Calculated properties

DFT (PBE) gives the (111) surface of NiSi2 [Fm-3m] (9.4 Å film) a surface energy of 1.0 J/m2.

DFT (PBEsol) predicts that the (1 0 0) facet of Ag₂CuAl [I-4m2] (thickness t = 5.7 Å) has a surface energy of 1.4 J/m2.

MACE-MPA-0+D3(BJ) (machine-learned potential) predicts that a nanosheet of CdGeI₄ [Pm] (3L) has a cleavage energy Ecl of 0.2 J/m2.

MACE-MPA-0 (machine-learned potential) predicts that Fe2CoNi [Pmmm] has a minimum optical phonon frequency ω_min at the Γ point (imaginary modes negative) of 109.7 cm^-1.

DFT (PBEsol) gives a Vac(N)× center (next to 1 Al and 3 Ga) in GaAlN₂ [P3m1] (32 atoms per supercell) a mean outward displacement of first-shell atoms from the defect site of -0.064 Å and a maximum atomic displacement in the host lattice of 0.083 Å.

PET-OMat-S (machine-learned potential) predicts that Pb substituting for Al (next to 9 Al and 5 Ru) in Ru2Al3 [I4/mmm] (1 in 15) has a ΔE_sub of 2.8 eV.

DFT (PBEsol) gives ScHf2C3 [P-3m1] a formation energy from the elements of -0.8 eV atom⁻¹.

DFT-LDA gives As substituting for C (5-fold site) in rhombohedral Al4C3 [R-3m] (under +1.5% of biaxial strain in the (0001) plane, 1 in 12) (remark: doubtful: it includes the strain energy of another functional's geometry) a ΔE_sub of 2.3 eV.

HSE06 hybrid DFT predicts that a nanosheet of As₂Te₃ [C2/m] (3L) (remark: doubtful: the step to a band edge, which was taken from another method's bands, may not hold here) has an ionization potential (IP) of 5.1 eV.

DFT (PBE) gives a Vac(C)× center (site 1 of 3) in Hf₃ZrC₄ [Pmmm] (pure-element reservoirs, 32-atom supercell) an E_form of 1.2 eV.

HSE06 hybrid DFT predicts that WO₃ [P-42₁m] has a calculated max. energy gap near EF of 2.508 eV and a calculated energy gap between occupied and unoccupied states of 2.508 eV. Experiment gives WO3 (P21/c) a band gap of 2.76 eV.

DFT (PBEsol) gives a F(O) center (4-fold site) in Na₄SeSO₈ [F222] (1-in-16 replacement) a net spin magnetisation per cell of 1 Bohr magnetons and a maximum spin magnetic moment on a single atom of 0.199 Bohr magnetons.

DFT (PBEsol) gives CuP₂ [P2₁/c] a calculated energy gap of 0.8 eV. In experiments on it, the band gap is 1.55 eV (optical absorption edge at room temperature).

r2SCANh gives Ba₂TiHfO₆ [Fm-3m] a calculated energy gap of 3.8 eV. As measured, BaHf0.5Ti0.5O3 (alloy, amorphous) has an optical gap of 4.6 eV (film, spectroscopic ellipsometry).

DFT (PBE) gives a Mg(Ag) center in chalcopyrite AgInS₂ [I-42d] (1-in-8 replacement) a ΔE_sub of -1.6 eV.

DFT-LDA gives an O(S) center in NbSnS₂ [P6₃/mmc] (doped with 25% oxygen) an electronic DOS in a window of about ±0.4 eV centered on the Fermi energy of 0.284 states/eV per atom.